Calculated properties

Formula, Space group, System, measured, Functional, Remark, Computed band gap [eV]
Mo3 Nb1 Se8, Pm, -, -, r²SCAN+rVV10, -, 0.00
ordered MoS0.25Se1.75, P3m1, "(0001) plane strained biaxially by -3.6%, remaining dimensions unchanged", -, HSE06@PBE, -, 1.05
Co2 Ge3 Pt4, Amm2, -, -, LAK, -, 0.00
orthorhombic LaInO3, -, +1.5% strain applied along the [010] axis, -, r²SCAN+D3(BJ), -, 3.23
Au3 Pd3 Sn2, Pmm2, pressurized to 8 GPa, -, r2SCAN meta-GGA, -, 0.00
ordered WS0.75SeTe0.25, Cm, +1.6% strain applied along the [010] axis, -, PBE0@PBE, -, 1.91
ordered Mg0.8Zn0.2O, I4/m, -, -, HSE06@PBE, -, 5.24
Ca1 Co10 Ti1, P6/mmm, -, -, DFT (PBEsol), doubtful, 0.00
WMoS4, P-6m2, "+1.5% biaxial strain in the (0001) plane, other dimensions held", "unstrained WMoS4 (alloy, P63/mmc): band gap 1.4 eV (photoluminescence at ambient conditions)", DFT (PBE), -, 0.68
In5Al3N8, C2/m, C2/m order with 50% unlike pairs, -, HSE06@PBE, "doubtful: the cells may differ in a second way, such as a distortion that only some of them made, so their differences needn't come from the stated change", 2.17
ZrReS4, P-6m2, -0.5% biaxial strain in the (0001) plane, -, vdW-DF, -, 0.00
ordered In0.25Ga0.75Sb, Pm, -1.5% strain applied along the [001] axis, "unstrained In0.25Ga0.75Sb (alloy, F-43m): band gap 0.5 eV (polycrystal, 300 K, electrical and optical)", DFT (PBEsol), -, 0.00
PbBr2, P63mc, -, "PbBr2 (Pnma): optical gap 3.97 eV (8 K, polarized reflectance)", GW (G0W0@PBE), -, 3.71
Ca1 Se4 Y2, P3m1, pressurized to 1.5 GPa, -, HSE06@PBE, -, 1.26
HfZrS4, P2/m, +1% biaxial strain in the (100) plane, -, GW (G0W0@PBE), -, 1.63
Ge1 In1 Sr1, Pnma, "uniaxial strain ∥ [100]: +3%, transverse dimensions constant", -, DFT (PBEsol), -, 0.00
B1 Li1 S2, P3m1, +1% strain applied along the [0001] axis, -, r2SCAN meta-GGA, -, 1.00
Hf1 Mg2 O6 Sn1, P4/mmm, -, -, mBJ, -, 3.02
Al1 Co1 Ru1 Sn1, P4mm, (001) in-plane biaxial strain of +1%, -, r2SCAN meta-GGA, -, 0.00
HfO2, -, sheet, -, HSE06 hybrid DFT, -, 6.45
Ag1 Lu1 Se2, P2_12_12_1, -1.2% strain applied along the [100] axis, -, AM05, -, 1.21
rhombohedral BaTiO3, -, (0001) in-plane biaxial strain of +4.5%, "BaTiO3 (perovskite): band gap 3.2 eV (approximate, undoped)", GW (G0W0@LDA), -, 4.32
Ge4 Pb1 Si2 Zr1, Pm, -, -, DFT (PBE), -, 0.00
ordered W0.25Mo0.75S2, Cm, -2% strain applied along the [010] axis, -, PBE+D3(BJ), -, 0.82